First-principles data

crystal; symmetry; system; functional; remark; average volume per atom [Å^3/atom]; experiment
A15 V3Si; -; +1% (001) biaxial strain; PET-OMat-S (machine-learned potential); -; 13.1; unstrained V3Si (Pm-3n): volume = 13.30 Å³/atom (diffraction)
cubic MgS; F-43m, #216; -; PBE+D3(BJ); -; 22.2; MgS (Fm-3m): volume = 17.61 Å³/atom (diffraction)
orthorhombic Sc2InN3; Immm, #71; ε_[010] = -1%, uniaxial; PBE; -; 12.0; -
YBO3; Pnma; at 3 GPa; PBEsol; -; 10.3; YBO3 (Cmcm) at ambient pressure: volume = 10.89 Å³/atom (diffraction)
CdGeAs2; Amm2; -; SevenNet-0 (machine-learned potential); -; 26.8; -
rhombohedral LaCuNCl; R3m, #160; -; PBE; -; 23.4; -
orthorhombic ordered Si0.5Sn0.5; Pmma, #51; ε_[010] = -2%, uniaxial; PBE; -; 27.3; -
orthorhombic NbW3; Cmmm, #65; -3% (001) biaxial strain; MACE-MPA-0 (machine-learned potential); -; 16.0; -
rhodochrosite (MnCO3); R-3c, #167; -; PBEsol; not the ground state; 10.1; volume = 10.29 Å³/atom (295 K, diffraction)
PbGeSi4N8; Pm; -; GFN1-xTB (tight binding); -; 12.7; -
Hf3ZrTi2N6; P-1; +0.8% biaxial strain in the (001) plane; PET-OMat-S (machine-learned potential); -; 11.2; -
monoclinic Ce2TaPO8; Cm, #8; -; SevenNet-l3i5 (machine-learned potential); -; 12.4; -
Sn2GeSi; Pmm2; -2.25% uniaxial strain along [100]; SevenNet-0 (machine-learned potential); doubtful: it relaxed to a cell whose proportions differ from the given one's by over 8%; 28.1; -
GaN; -; -; r2SCAN; -; 11.4; volume = 11.52 Å³/atom (diffraction)
cubic Rb2SiF6; -; ε_[001] = -0.5%, uniaxial; PET-OMAD-S (machine-learned potential); -; 16.6; -
Al2GaAs3; Imm2; -; PET-OMat-S (machine-learned potential); -; 23.6; -